Computed values

When monoclinic In$_2$GaAlAs$_4$ (space group #8) is calculated with DFT-r2SCAN, the length of lattice vector a is 13.79 angstrom, the unit-cell edge length b is 4.155 angstrom, the cell length c is 7.225 angstrom, the mass density is 5.099 g/cm3, the average nearest-neighbour interatomic distance is 2.502 angstrom and the interaxial angle β in the conventional cell is 99.89 degrees.
When tetragonal ZrTiO$_4$ (space group #119) (biaxially strained by -0.8% in the (001) plane) is calculated with PET-OMAD-S (machine-learned potential), the total energy per atom referenced to zero strain is 1.427 meV atom⁻¹ and the mean in-plane normal stress in the tension-positive convention is -2.223 GPa.
We ran DFT-PBEsol on B2 RuAl (space group Pm-3m) and found that its V/N is 13 Å3/atom. Experimentally, it has a volume of 13.39 Å³/atom (diffraction).
When Ge2InGaTe5 (space group P3m1) (+2.25% biaxial strain in the (0001) plane) is calculated with r²SCAN+rVV10 (remark: doubtful), the DOS within ~0.2 eV of E$_F$ is 0.264 states/eV per atom.
When In2GaAlO6 (space group R3) (+3% uniaxial strain along [11-20]) is calculated with MACE-MPA-0+D3(BJ) (machine-learned potential), the V/N is 11 Å3/atom.
When trigonal InGa$_3$TeSe$_3$ (space group #156) (under biaxial strain of +1.5% in the (0001) plane, other dimensions fixed) is calculated with PBE+D3(BJ), the total energy per atom referenced to zero strain is 3.411 meV atom⁻¹ and the mean in-plane normal stress in the tension-positive convention is 1.388 GPa.
When orthorhombic Ba$_2$InSbSe$_5$ (space group #36) is calculated with PBE+D3(BJ), the calculated lowest direct band-gap energy E$_{dir}$ is 1.253 eV.
When monoclinic Al$_4$As$_3$Sb (space group #8) (biaxially strained by +1.5% in the (010) plane) is calculated with DFT-PBEsol, the orientationally averaged effective hole mass (harmonic average) is 0.209 m_0, the total energy per atom referenced to zero strain is 4.516 meV atom⁻¹ and the mean in-plane normal stress in the tension-positive convention is 1.990 GPa.
We ran DFT-PBEsol on a two-dimensional (2D) nanosheet of CrGaS$_2$Cl$_2$ and found that its average nearest-neighbour interatomic distance is 2.377 angstrom, its geometric thickness (center to center of the outermost atoms) is 5.367 angstrom, its length of lattice vector a is 3.417 angstrom, its unit-cell edge length b is 4.784 angstrom and its average distance from the Cl site to its 2 nearest neighbors is 2.373 angstrom.
When orthorhombic FeTaO$_4$ (space group #22) (uniaxial strain ∥ [100]: -0.8%) is calculated with DFT-PBEsol, the V/N is 12 Å3/atom.
When orthorhombic CaSrRu$_2$O$_6$ (space group #38) is calculated with DFT-PBEsol, the total magnetic moment per atom is 0.0 μ_B/atom.
We ran DFT-PBE on simple cubic Bi (space group #221) and found that its mass density is 9.859 g/cm3, its average nearest-neighbour interatomic distance is 3.277 angstrom, its length of lattice vector a is 3.277 angstrom and its average distance from the Bi site to its 6 nearest neighbors is 3.277 angstrom. Experiment gives Bi (native bismuth, R-3m) a density of 9.8 g/cm³.